Calculations on orthorhombic Ta2O5 (Pmmn) with HSE06@PBE yield a calculated band gap of 4.17 eV. In the lab, Ta2O5 (Amm2) shows a band gap of 4.0 eV (powder, diffuse reflectance).

With rigid-ion Morse (force field), we obtain for orthorhombic ordered Sn0.75Ge0.25O2 (Immm) (+0.75% uniaxial strain along [010]) a volume of 11.4 Å³/atom.

With HSE06@PBE, we obtain for trigonal SnSSe (P-3m1) (+1.5% biaxial strain in the (0001) plane) a calculated smallest direct gap of 1.556 eV.

Calculations on orthorhombic LiLaRu2O6 (Imm2) with r²SCAN yield an energy of formation of -1.98 eV/atom.